DFT results

half-Heusler SnPtMn [F-43m] was studied in HSE06+D3 (remark: D3 may have made this false), where its local spin moment on Mn equals 4.32 μB. As measured, SnPtMn (F-43m) has an ordered moment of 3.52 μB (cubic half-Heusler, for Mn, 2 K, powder neutron diffraction).